DFT results

1. 4H-SnS2 (P63mc), sheet, 3 layers: LDA calculated E_g^dir 1.574 eV [measured: bulk SnS2 (P-3m1): smallest direct gap 2.88 eV (optical measurement)]